Calculated properties

| Formula | Space group | Functional | Remark | Average volume per atom [Å³/atom] | experimental value |
|---|---|---|---|---|---|
| Ta4W3 | Cm | PET-OMAD-S (machine-learned potential) | - | 17 | - |
| TiZr3Pd2 | P4mm | r2SCAN-L | - | 19 | - |
| LaAg2Al2 | P4/nmm | r²SCAN | - | 21 | - |
| Te₄O₄Se₃S | Cm, monoclinic | r2SCAN+D3(BJ) | - | 20 | - |
| Au₄Sn₂Bi₃ intermetallic | C2/m, monoclinic | PET-OMAD-S (machine-learned potential) | doubtful: it relaxed to a cell whose proportions differ from the given one's by over 8% | 24 | - |
| ZrNbVN | P4mm | SevenNet-l3i5 (machine-learned potential) | - | 15 | - |
| MgCd₄Se₂Te₃ | R3m, rhombohedral | HSE | - | 32 | - |
| Ra4TeSH4 | Cmmm | MS2 | - | 27 | - |
| calcium copper germanide Ca₂Cu₃Ge | P6₃/mmc, hexagonal | r²SCAN | - | 17 | - |
| ThAsS | P4/nmm, tetragonal | GGA-PBEsol | - | 22 | - |
| calcium magnesium oxide Ca₂MgO₃ | Immm, orthorhombic | rigid-ion Morse (force field) | - | 12 | - |
| NaAgGaBO₄ | I4̄, tetragonal | r²SCAN | - | 11 | - |
| Cu2ZnTiS4 | Pmn21 | PET-OMAD-S (machine-learned potential) | - | 18 | - |
| CoAsS | Pca21 | HSE | - | 14 | volume = 14.49 Å³/atom (diffraction) |
| Pd₇Au₃ intermetallic | C2/m, monoclinic | EAM (force field) | - | 15 | - |
| TlIO4 | I41/a | HSE | - | 20 | - |